Computed values

1. FeNbB (space group P-62m, No. 189): r2SCAN+rVV10 mean atomic volume 11.1 Å³ per atom [experiment: volume 11.22 Å³/atom (diffraction)]